DFT results

According to HSE, wolframite-type nickel tungsten oxide (remark: not the ground state) has a calculated widest band gap in the vicinity of the Fermi level of 3.332 eV, a calculated E_LUMO − E_HOMO of 3.332 eV and a largest atomic spin magnetic moment of 1.729 μ_B. As measured, NiWO4 (P2/c) has an optical gap of 3.0 eV (from a Tauc plot that assumes an indirect gap, at room temperature, by optical absorption, on a platelet of compacted powder) and an ordered moment of 2.25 μB (single crystal, for Ni, single-crystal neutron diffraction).
At the PBEsol+D3 level, S substituting for Cl in K3BaSe2Cl (P4/mmm) (1 in 4) (remark: doubtful: it includes the strain energy of another functional's geometry) shows a substitution energy E_sub of 2.22 eV.
According to PET-OMAD-S (machine-learned potential), the 2H-metallic silver(0001) surface (9.5 Å thick) has a surface energy γ of 0.97 J/m². In experiments on Ag (Fm-3m), the mean surface energy is 1.14 J/m².
At the optB86b-vdW level, a (001) film of CuZr2 (about 11 Å thick, with Hf for the outermost Zr) shows a total magnetic moment per atom of 0.32 Bohr magnetons per atom.
At the GGA-PBE level, TiIrO4 (Cmmm) (remark: doubtful: it includes the strain energy of another functional's geometry) shows a formation energy per atom of -1.87 eV/atom.
According to GGA-PBEsol, the (100) surface of Cd5S3Se2 (I-4m2) (8.4 Å film) has an IP of 5.80 eV.
At the r²SCAN level, BaZrTe6 (Amm2) shows a DOS within ~0.4 eV of EF of 0.349 states/eV per atom.
At the GGA-PBEsol level, the (100) surface of Nb4CN2 (I-4m2) (8.8 Å film) shows a work function of 3.37 eV.
At the HSEsol level, a 2D slab of SbAsP2 (P1) (number of layers: 1) (remark: doubtful) shows an IP of 4.18 eV.
According to PW91, the neutral point defect V(Hf) (site 1 of 2) in ordered Hf0.75Zr0.25O2 (Pmm2) (supercell size: 24 atoms) has a total magnetic moment per cell of 4 μ_B and a largest atomic spin magnetic moment of 0.586 μ_B.
At the SevenNet-l3i5 (machine-learned potential) level, MoWPt4NiSi5 (Pm) shows a polycrystalline transverse sound velocity of 1.997 km s⁻¹ and a Debye temperature from elastic wave velocities of 273.2 K.
At the PBE+D3(BJ) level, the CsKO(110) surface (F-43m) (9.3 Å thick) shows an IP of 2.18 eV.
According to PET-OMat-S (machine-learned potential), HfZnGa (P-62m) has a formation energy per atom of -0.26 eV/atom.
According to GGA-PBE, the Pd5Cu2(100) surface (C2/m) (16.4 Å thick) has a surface energy γ of 1.49 J/m².
At the PET-OMat-S (machine-learned potential) level, MoSi3C4 (P3m1) shows a compression modulus of 205 GPa.
According to r2SCAN+D4, ordered HgS0.5Te0.5 (R3m) has a DOS within ~0.4 eV of EF of 0.065 states/eV per atom.
According to PET-OMat-S (machine-learned potential), the (10-10) surface of actinium mononitride (AcN) (P6_3mc) (14.7 Å thick) has a surface energy γ of 0.61 J/m².
At the GGA-PBEsol level, the MnP-type chromium(III) phosphide(100) surface (8.0 Å thick) (remark: doubtful) shows a DOS within ~0.2 eV of EF of 0.902 states/eV per atom and a largest atomic spin magnetic moment of 1.410 μ_B.
According to rev-vdW-DF2, Mg substituting for Li (site 2 of 2) in CuAgLi2H4O4 (P2) (1 in 4) has a length of lattice vector a of 5.259 angstrom, a b-axis lattice constant of 3.032 angstrom, a lattice parameter c of 8.581 angstrom, a mean dopant–neighbour distance over the 4 closest atoms of 1.988 angstrom and a volumetric strain based on volume per atom of 3.609 %.
According to DFT-LDA, the Ge3Si2C(100) surface (Imm2) (7.3 Å thick) has an average nearest-neighbor distance of 2.024 angstrom, a vertical distance between the film's topmost and bottommost nuclei of 6.179 angstrom and a minimum interatomic distance of 1.770 angstrom.
At the DFT-LDA level, the CoNiSi4(101) surface (P4/mmm) (6.2 Å thick) (remark: doubtful) shows a DOS within ~0.2 eV of EF of 0.230 states/eV per atom.
According to PBE+D3, ordered BiSbS1.5Te0.75Se0.75 (Pm) has a formation energy per atom of -0.25 eV/atom.
At the GGA-PBEsol level, sodium chromium oxide (NaCrO2) (C2/m) shows a calculated widest band gap in the vicinity of the Fermi level of 1.440 eV and a calculated E_LUMO − E_HOMO of 1.440 eV.
At the WC level, Sn2GeSiO8 (P-1) shows a volume per atom of 10.5 Å^3/atom.